Simulation summary

Q: What does WC give for a nanosheet of NiClI (remark: doubtful)?
A: The conduction band minimum below the vacuum level is 4.8 eV.

Q: What does r2SCAN give for silver iron titanium oxide (AgFeTiO4) in Imma?
A: The largest on-site spin moment is 4.060 Bohr magnetons.

Task: estimate the PBEsol result for tungsten phosphide (WP) in P-6m2 (remark: without LO-TO splitting).
Answer: top zone-centre optical mode 405 cm^-1

Task: estimate the LDA result for TaMoCN in P3m1.
Answer: N(E) within ~0.4 eV of E_F 0.301 states/eV per atom

Task: estimate the PBE result for a nanosheet of Mo2S2SeTe.
Answer: average electron effective mass 0.67 m₀

Task: estimate the PBE result for Cr2OTeBr2 in Pmm2.
Answer: computed band gap E_g 0.0 eV

Q: What does PBE give for rubidium silver sulfide (RbAgS) in I4/mmm?
A: The enthalpy of formation is -0.7 eV atom⁻¹.

Q: What does WC give for HfTiSi4 in Amm2?
A: The N(E) within ~0.2 eV of E_F is 0.238 states/eV per atom.

Q: What does PBEsol give for δ-WN in P-6m2 (remark: without LO-TO splitting)?
A: The top zone-centre optical mode is 483 cm^-1.

Task: estimate the MACE-MPA-0 (machine-learned potential) result for rock-salt TmSb (remark: without LO-TO splitting).
Answer: top zone-centre optical mode 128 cm^-1

Q: What does PBE give for ordered Sn0.25Ge0.75Te in R-3m?
A: The computed band gap E_g is 0.3 eV.

Q: What does PBEsol give for SiGe in R3m?
A: The lowest q = 0 optical phonon frequency ν_opt (minus sign if imaginary) is 82.26 cm^-1.

Task: estimate the MACE-MPA-0 (machine-learned potential) result for the W-Ru compound WRu in P-6m2.
Answer: lowest q = 0 optical phonon frequency ν_opt (minus sign if imaginary) 77.13 cm^-1

Task: estimate the PBE result for ordered ZnS0.5Se0.5 in P3m1.
Answer: static dielectric constant κ 10

Task: estimate the r2SCAN+rVV10 result for GaB3N2P2 in P3m1.
Answer: computed band gap E_g 1.0 eV

Task: estimate the optB86b-vdW result for CrB-type CuZr (+3% biaxial strain in the (100) plane, other dimensions held).
Answer: N(E) within ~0.2 eV of E_F 1.043 states/eV per atom and ⟨v_F⟩ 2.264 10⁵ m/s

Task: estimate the r2SCAN result for cadmium zinc tin oxide (CdZnSn4O10) in Amm2 (-2% biaxial strain in the (010) plane).
Answer: energy relative to the unstrained structure 9.184 meV atom⁻¹ and average in-plane normal stress (+ tensile, − compressive) -5.270 GPa

When MgTe (β, wurtzite, P63mc) is measured, the static permittivity is 6.1.
Q: What does PBEsol give for MgTe in Fm-3m?
A: The static dielectric constant κ is 22.

Task: estimate the r2SCAN+rVV10 result for zirconium palladium sulfide (ZrPdS4) in P2/m (-1.2% biaxial strain in the (100) plane).
Answer: energy relative to the unstrained structure 2.675 meV atom⁻¹ and average in-plane normal stress (+ tensile, − compressive) -1.749 GPa

Measurements on TiO2 (I41/amd) find a band gap of 3.2 eV (anatase).
Task: estimate the GW (G0W0@PBE) result for anatase TiO2 in I41/amd.
Answer: computed band gap E_g 3.5 eV

In the lab, Mn2AlB2 (Cmmm) shows an ordered moment of 0.71 μB (for Mn, 1.6 K, neutron powder diffraction).
Task: estimate the LDA (VWN) result for Mn2AlB2 MAB phase in Cmmm.
Answer: N(E) within ~0.2 eV of E_F 0.693 states/eV per atom, spin polarization near the Fermi level 9.68 % and largest on-site spin moment 0.175 Bohr magnetons

Q: What does PBE give for Na2Sb2O3S3 in R3?
A: The enthalpy of formation is -0.8 eV atom⁻¹.

Q: What does PBEsol give for tin cadmium fluoride (SnCdF4) in R-3m (remark: without LO-TO splitting)?
A: The top zone-centre optical mode is 332 cm^-1.

Task: estimate the PET-OMat-S (machine-learned potential) result for hafnium zirconium tungsten fluoride (HfZr2WF12) in R-3m (remark: doubtful: it relaxed to a cell whose proportions differ from the given one's by over 8%; without LO-TO splitting).
Answer: top zone-centre optical mode 481 cm^-1

Q: What does WC give for ruthenium zirconium molybdenum nitride (RuZrMo4N6) in P3m1 (on the lattice of HfZrMo4N6)?
A: The N(E) within ~0.4 eV of E_F is 0.567 states/eV per atom.

Task: estimate the LDA result for SnPbSeTe in P4/mmm.
Answer: enthalpy of formation -0.3 eV atom⁻¹

Task: estimate the BLYP result for a nanosheet of Sb2S3.
Answer: ionization energy 5.7 eV

Task: estimate the r2SCAN result for Co3ZnCr2O8 in C2.
Answer: largest on-site spin moment 2.630 Bohr magnetons

Q: What does PBE give for a nanosheet of gallium telluride (GaTe) (+0.75% biaxial strain in its plane)?
A: The computed band gap E_g is 1.5 eV.

Task: estimate the PET-OMat-S (machine-learned potential) result for WMo4 in I4/m (+1% biaxial strain in the (100) plane).
Answer: volume 16 Å^3/atom

Task: estimate the PBE result for the V-Ga compound V3Ga in Cmmm.
Answer: N(E) within ~0.2 eV of E_F 1.133 states/eV per atom and ⟨v_F⟩ 2.834 10⁵ m/s

Q: What does PBEsol give for Zr6AlSiC4 in P-6m2 (on the lattice of Ti6AlSiC4)?
A: The computed band gap E_g is 0.0 eV.